When rhombohedral Tl$_{3}$AsO$_{3}$ [R3m, No. 160] is calculated with r²SCAN+rVV10, the cell volume per atom is 20.0 Å³/atom.
We ran hybrid DFT (HSE06) on Cd(ClO4)2 [Pa-3] and found that its cell volume per atom is 14.2 Å³/atom.
When chalcopyrite BeSnAs2 [I-42d] is calculated with r²SCAN+rVV10, the cell volume per atom is 22.0 Å³/atom.
When rhombohedral KSbTe$_{2}$ [R$\bar{3}$m, No. 166] is calculated with DFT (r2SCAN), the cell volume per atom is 35.9 Å³/atom.
When hexagonal Pd$_{6}$CaNa [P6$_{3}$/mmc, No. 194] is calculated with DFT (r2SCAN), the cell volume per atom is 16.5 Å³/atom.
We ran DFT (r2SCAN) on orthorhombic AuNa$_{2}$As [Cmcm, No. 63] and found that its cell volume per atom is 22.4 Å³/atom.
We ran DFT (r2SCAN) on monoclinic Al$_{3}$Li$_{2}$CsO$_{6}$ [P2$_{1}$/m, No. 11] (no spin) and found that its cell volume per atom is 11.5 Å³/atom.
We ran optB86b-vdW on orthorhombic AgRbCsSeCl [Cmc2$_{1}$, No. 36] and found that its cell volume per atom is 33.9 Å³/atom.
When Ti3P-type Ta$_{3}$Si is calculated with DFT (r2SCAN), the cell volume per atom is 16.8 Å³/atom.
When orthorhombic TiSiS [Pnma, No. 62] is calculated with DFT (r2SCAN), the cell volume per atom is 15.1 Å³/atom.
When V5Cr2Hg2 [I4/mmm] is calculated with DFT (r2SCAN), the cell volume per atom is 15.3 Å³/atom.
When tetragonal Ni$_{2}$AcB$_{2}$C [I4/mmm, No. 139] is calculated with DFT (r2SCAN), the cell volume per atom is 12.3 Å³/atom.
We ran r²SCAN+U on rhombohedral TiCaO$_{3}$ [R$\bar{3}$c, No. 167] and found that its cell volume per atom is 11.2 Å³/atom. Measurements on TiCaO3 (Pnma) find a volume of 11.18 Å³/atom (diffraction).
We ran DFT (r2SCAN) on MnP-type IrSi [Pnma, No. 62] and found that its cell volume per atom is 14.1 Å³/atom. Measurements on IrSi (Pnma) find a volume of 13.99 Å³/atom (diffraction).
We ran DFT (r2SCAN) on cubic Co$_{8}$Mn$_{3}$Si$_{5}$ [Pm$\bar{3}$m, No. 221] and found that its cell volume per atom is 10.8 Å³/atom.
When orthorhombic CdSrSiSe$_{4}$ [Ama2, No. 40] is calculated with DFT (r2SCAN), the cell volume per atom is 27.7 Å³/atom.
When orthorhombic YLaO$_{3}$ [Ibca, No. 73] is calculated with hybrid DFT (HSE06), the cell volume per atom is 16.5 Å³/atom.
When triclinic PdCd$_{7}$Ag$_{16}$Ge$_{8}$S$_{32}$ [P1, No. 1] is calculated with r²SCANh, the cell volume per atom is 22.8 Å³/atom.
We ran DFT (r2SCAN) on BeGa2O4 [Pnma] and found that its cell volume per atom is 9.0 Å³/atom.
When anatase-type SnO$_{2}$ is calculated with hybrid DFT (HSE06), the cell volume per atom is 13.5 Å³/atom. Measurements on SnO2 (P42/mnm) find a volume of 11.91 Å³/atom (diffraction).
When trigonal RuCoFe$_{3}$Mn$_{3}$Zr$_{4}$ [P3m1, No. 156] is calculated with DFT (r2SCAN), the cell volume per atom is 15.5 Å³/atom.
We ran DFT (r2SCAN) on monoclinic PbSrSiO$_{5}$ [C2/c, No. 15] and found that its cell volume per atom is 13.7 Å³/atom.
We ran DFT (r2SCAN) on WNiB [Pnma] and found that its cell volume per atom is 10.2 Å³/atom.
We ran r²SCAN+U on PbNi2O3 [P4/nmm] and found that its cell volume per atom is 13.1 Å³/atom.